Simulation summary

Crystal & Symmetry & Case & Method & Remark & Result & measured \\
\hline
C$_{15}$H$_{10}$O$_2$ & P-1 & - & r2SCAN+D3(BJ) & doubtful & lattice parameter along the a axis 3.754 Å; minimum first-shell coordination distance d$_{min}$ of O 1.013 Å; maximum first-shell bond length around oxygen 1.233 Å & a = 3.89, b = 9.384, c = 14.852 Å (single crystal, 296 K, single-crystal X-ray diffraction, on the paper's own axes) \\
carbon disulphide (CS$_2$) & Cmce & biaxially strained by +4.5% in the (010) plane & HSE06+D3 & - & lattice parameter along the a axis 6.947 Å; b lattice parameter 5.317 Å; lattice constant c 9.984 Å; ρ 1.371 g/cm³; mean nearest-neighbour (NN) spacing 1.543 Å; minimum first-shell coordination distance d$_{min}$ of C 1.543 Å & CS2 (Cmce): a = 6.344, b = 5.524, c = 8.997 Å (single crystal, 143 K, single-crystal X-ray diffraction, on the paper's own axes); unstrained CS2 (Cmce): density = 1.554 g/cm³ \\
C$_4$H$_3$F$_2$N & Pbca & under 1 GPa pressure & r2SCAN+D3(BJ) & - & lattice parameter along the a axis 5.388 Å; b lattice parameter 10.81 Å; ρ 1.827 g/cm³; mean nearest-neighbour (NN) spacing 1.168 Å & C4H3F2N (Pbca): a = 5.551, b = 11.017, c = 13.597 Å (120 K, diffraction, on the paper's own axes) \\
TaV$_2$P$_3$ & Immm & under 3 GPa pressure & DFT (r2SCAN) & - & lattice parameter along the a axis 3.413 Å; b lattice parameter 4.843 Å; lattice constant c 10.48 Å; ρ 7.204 g/cm³; mean nearest-neighbour (NN) spacing 2.361 Å; average distance from the V site to its 6 nearest neighbors 2.412 Å & - \\